First-principles data

trigonal NiCuIn2Bi4 (P3m1) by DFT-PBEsol => average volume per atom 25.0 Å3/atom
trigonal HfTaSe4 (P-3m1), +1.5% biaxial strain in the (0001) plane by r2SCAN+D3(BJ) => average volume per atom 24.1 Å3/atom
rhombohedral Hf3Ru4Zn (R-3m), +2% biaxial strain in the (0001) plane by DFT-PBEsol => average volume per atom 16.0 Å3/atom
rhombohedral KAu3S2 (R-3m) by MACE-MPA-0 (machine-learned potential) => average volume per atom 22.7 Å3/atom
orthorhombic C2Cl4N3P (Cmcm), at 8 GPa by rVV10 => average volume per atom 15.2 Å3/atom
cubic BaTiPb2O6 (F-43m) by DFT-r2SCAN => average volume per atom 13.9 Å3/atom
Ba8Sn3GeP8 (P1), -1.6% biaxial strain in the (001) plane by PET-OMat-S (machine-learned potential) => average volume per atom 31.5 Å3/atom
monoclinic Ag3P11 (Cm), -1.5% biaxial strain in the (001) plane by DFT-r2SCAN => average volume per atom 20.1 Å3/atom; vs experiment: unstrained Ag3P11 (Cm): volume = 20.31 Å³/atom (diffraction)
cubic KAt (F-43m) by MS-B86bl => average volume per atom 74.4 Å3/atom
triclinic C14H10Al2Cl4O4 (P-1) by HSE06+D3(BJ) => average volume per atom 13.1 Å3/atom; vs experiment: volume = 13.42 Å³/atom (100 K, diffraction)
tetragonal FeSbO4 (I4_1md), no spin by DFT-PBEsol => average volume per atom 10.3 Å3/atom
monoclinic Mo4Ru6CoNi (Cm) by PET-OMAD-S (machine-learned potential) => average volume per atom 13.5 Å3/atom
CsCuBr2 (P4/nmm) by DFT-HSE06 => average volume per atom 32.8 Å3/atom
orthorhombic NOCl (Pnma), at 1 GPa by MACE-MPA-0+D3(BJ) (machine-learned potential) => average volume per atom 18.6 Å3/atom
triclinic CaMgP2Te3Se3 (P1) by DFT (LDA) => average volume per atom 26.4 Å3/atom
RuCu2O5 (I4mm), -0.8% biaxial strain in the (001) plane by rev-vdW-DF2 => average volume per atom 16.6 Å3/atom